Simulation summary

According to GGA-PBEsol, half-Heusler BiPtY (+1.6% [001] uniaxial strain) (remark: without LO-TO splitting) has a top zone-centre optical mode of 164 cm⁻¹.

At the GGA-PBEsol level, L12 NiAu3 (at 2 gigapascals) (remark: without LO-TO splitting) shows a top zone-centre optical mode of 183 cm⁻¹.

At the DFT-LDA level, CaF2-type CoSi2 (-1.5% [110] uniaxial strain) (remark: without LO-TO splitting) shows a top zone-centre optical mode of 356 cm⁻¹.

At the MACE-MPA-0 (machine-learned potential) level, EuGe2-type CaSi2 (P-3m1, trigonal) (-2.25% (11-20) biaxial strain, out-of-plane dimension fixed) (remark: without LO-TO splitting) shows a top zone-centre optical mode of 424 cm⁻¹. When unstrained CaSi2 (layered Zintl phase, R-3m) is measured, the highest zone-centre phonon is 415 cm⁻¹ (powder, Raman spectroscopy).

According to MACE-MPA-0 (machine-learned potential), Ga2PN (P-4m2) (at 4 GPa) (remark: without LO-TO splitting) has a top zone-centre optical mode of 361 cm⁻¹.

According to SevenNet-l3i5 (machine-learned potential), rhombohedral AgHTa2O6 (R3, rhombohedral) (remark: without LO-TO splitting) has a top zone-centre optical mode of 1157 cm⁻¹.

At the GGA-PBE level, tetragonal NbAs (I41md, tetragonal) (+1.5% [100] uniaxial strain) (remark: without LO-TO splitting) shows a top zone-centre optical mode of 257 cm⁻¹. As measured, NbAs (I41md) has a highest zone-centre phonon of 268 cm⁻¹ (at room temperature, by Raman spectroscopy, on a single crystal).

According to GGA-PBEsol, monoclinic LiO3Cl (P21/m, monoclinic) (remark: without LO-TO splitting) has a top zone-centre optical mode of 971 cm⁻¹.

According to PET-OMat-S (machine-learned potential), trigonal Zn3Pb3TeS2Se3 (P31m, trigonal) (remark: without LO-TO splitting) has a top zone-centre optical mode of 283 cm⁻¹.

At the GGA-PBE level, anatase (TiO2) (under biaxial strain of +3% in the (001) plane) (remark: without LO-TO splitting) shows a top zone-centre optical mode of 543 cm⁻¹. Experimentally, unstrained TiO2 (anatase, I41/amd) has a highest zone-centre phonon of 639 cm⁻¹ (powder, Raman).

At the GGA-PBEsol level, Al2Re (P-3m1) (remark: without LO-TO splitting) shows a top zone-centre optical mode of 388 cm⁻¹.

At the GGA-PBEsol level, monoclinic Al3Ga2InN6 (Pm, monoclinic) (remark: without LO-TO splitting) shows a top zone-centre optical mode of 749 cm⁻¹.

At the SevenNet-l3i5 (machine-learned potential) level, tetragonal Ni3Pt2RuSi6 (P4mm, tetragonal) (remark: doubtful: it relaxed to a cell whose proportions differ from the given one's by over 8%; without LO-TO splitting) shows a top zone-centre optical mode of 436 cm⁻¹.

According to PET-OMat-S (machine-learned potential), orthorhombic Cu2SrO3 (Cmmm, orthorhombic) (remark: without LO-TO splitting) has a top zone-centre optical mode of 577 cm⁻¹.

According to CHGNet 0.3.0 (machine-learned potential), Pb2TiMoO6 (P4/mmm) (remark: without LO-TO splitting) has a top zone-centre optical mode of 590 cm⁻¹.

According to EAM (force field), cubic AlMoWTa (F-43m, cubic) (remark: without LO-TO splitting) has a top zone-centre optical mode of 282 cm⁻¹.

At the PET-OMAD-S (machine-learned potential) level, an isolated sheet of Ge2PBr (biaxial in-plane strain ε = +2%) (remark: without LO-TO splitting) shows a top zone-centre optical mode of 365 cm⁻¹.

At the MACE-MPA-0 (machine-learned potential) level, a sheet of GaSbSeTe2 (on the lattice of InSbSeTe2) (remark: without LO-TO splitting) shows a top zone-centre optical mode of 177 cm⁻¹.

At the r²SCAN level, zinc-blende InP (F-43m) (remark: without LO-TO splitting) shows a top zone-centre optical mode of 296 cm⁻¹. In experiments on it, the highest zone-centre phonon is 302 cm⁻¹ (zinc blende, confocal micro-Raman).

According to MACE-MPA-0 (machine-learned potential), orthorhombic TiW2HfSi8 (Amm2, orthorhombic) (remark: doubtful: it relaxed to a cell whose proportions differ from the given one's by over 8%; without LO-TO splitting) has a top zone-centre optical mode of 443 cm⁻¹.

At the r²SCAN level, trigonal AlIn2P2As (P3m1, trigonal) (remark: without LO-TO splitting) shows a top zone-centre optical mode of 380 cm⁻¹.

According to r²SCAN, hexagonal ZrN (P63/mmc, hexagonal) (+1% [0001] uniaxial strain) (remark: without LO-TO splitting) has a top zone-centre optical mode of 603 cm⁻¹.

At the PET-OMAD-S (machine-learned potential) level, rhombohedral Sc4C2TeSe (R3m, rhombohedral) (remark: without LO-TO splitting) shows a top zone-centre optical mode of 672 cm⁻¹.

At the PET-OMat-S (machine-learned potential) level, hexagonal Ti5HfO6 (P-6, hexagonal) (remark: without LO-TO splitting) shows a top zone-centre optical mode of 570 cm⁻¹.